Formula, Symmetry, System, Theory, Remark, Result, measured
Co6TiTa, "P-6m2, hexagonal", -, MACE-MPA-0 (machine-learned potential), -, formation enthalpy -0.22 eV/atom, -
ordered Ba0.5Sr0.5TiO3, "R3m, rhombohedral", +1% (0001) biaxial strain, TASK, -, calculated lowest direct bandgap 2.980 eV, "Ba0.5Sr0.5TiO3 (alloy, Pm-3m): smallest direct gap 3.96 eV (film, optical transmittance)"
ReNbS2Se2, "P-6m2, hexagonal", uniaxial strain ∥ [1-100]: -2%, r2SCAN+D3(BJ), -, lattice constant a 3.310 angstrom; unit-cell edge length c 12.30 angstrom; calculated density 7.015 g cm⁻³; mean distance to the closest neighbouring atom 2.476 angstrom; shortest center-to-vertex distance in the Re coordination polyhedron 2.393 angstrom; distance from rhenium to the furthest atom in its first coordination sphere 2.406 angstrom, -
ordered Sn0.5Ge0.5, "P6_3/mmc, hexagonal", -, rev-vdW-DF2, doubtful: it relaxed to a cell whose proportions differ from the given one's by over 8%, formation enthalpy 0.18 eV/atom, -
Mn3RuSe8, "R-3, rhombohedral", -, PET-OMat-S (machine-learned potential), -, cell volume per atom 16.8 Å³/atom, -
WCdMg2Se6, "Imm2, orthorhombic", -, DFT-r2SCAN, -, calculated lowest direct bandgap 0.535 eV, -
TaVSe4, "P-6m2, hexagonal", +0.8% (0001) biaxial strain, PBE+D3(BJ), -, lattice strain Δd/d0 of the (0001) planes -0.389 %, -
beta′-AgZn, Pm-3m, -, DFT (LDA), -, cell volume per atom 14.5 Å³/atom, volume 15.72 Å³/atom (diffraction)
paraelectric lithium niobate, -, at 3 GPa, DFT-PBEsol, -, ΔV/V0 -1.861 %, -
Al2CuAg, "P3m1, trigonal", -, PBE+D3, -, calculated band-gap energy 0.00 eV, -
In2AlGaO6, R3, -, RPBE, doubtful: it includes the strain energy of another functional's geometry, formation enthalpy -1.76 eV/atom, -
titanium diselenide, -, freestanding sheet, HSEsol, -, calculated band-gap energy 1.29 eV, -
K2NiF4-type rubidium tetrafluoromanganate(II), -, -0.75% (001) biaxial strain, DFT (LDA), -, net spin moment 0.00 Bohr magnetons per atom, -
ferrous chloride, "C2/m, monoclinic", uniaxial strain ∥ [010]: +0.5%, rev-vdW-DF2, not the ground state, distance from chlorine to the furthest atom in its first coordination sphere 2.458 angstrom, -
CoFe4, "R-3m, rhombohedral", -3.6% (0001) biaxial strain, DFT (LDA), doubtful, mean density of states in a window of roughly ±0.2 eV centred on EF 1.494 states/eV per atom, -
stannite ZnCu2SiTe4, -, -, PET-MAD-S 1.6 (machine-learned potential), -, cell volume per atom 26.7 Å³/atom, -
Al10MoTi5, "P4mm, tetragonal", -, DFT-PBEsol, -, mean density of states in a window of roughly ±0.4 eV centred on EF 0.495 states/eV per atom, -
TiPt2Se6, P-3m1, -, PBE+D3(BJ), -, cell volume per atom 20.5 Å³/atom, -
ordered In0.5Ga0.5N, "R3m, rhombohedral", -, DFT-PBEsol, -, calculated band-gap energy 0.18 eV, "In0.5Ga0.5N (alloy, wurtzite, P63mc): band gap 1.75 eV (film, 295 K, optical absorption)"
carbon, "Fd-3m, cubic", +1% (111) biaxial strain, non-SCC DFTB (tight binding), -, lowest zone-center optical phonon frequency (negative if imaginary) 1310 cm^-1, -
spinel CdY2S4, -, "biaxially strained by +3% in the (001) plane, cell otherwise fixed", DFT-PBEsol, doubtful, static k value 15.9, -
AgCu5I6, Pm, -, DFT-PBE, -, lattice constant a 7.560 angstrom; lattice parameter b 4.343 angstrom; unit-cell edge length c 10.72 angstrom; calculated density 5.601 g cm⁻³; mean distance to the closest neighbouring atom 2.650 angstrom; conventional-cell β 90.20 deg, -
cubic aluminum phosphide, -, shear strain of +3.38% between the [110] and [001] directions, DFT-PBE, -, total energy per atom referenced to zero strain 4.524 meV atom⁻¹; shear stress τ 2.028 GPa, -
RuNiLa2O6, "P2_1/c, monoclinic", -, DFT-r2SCAN, -, net spin moment 0.00 Bohr magnetons per atom, -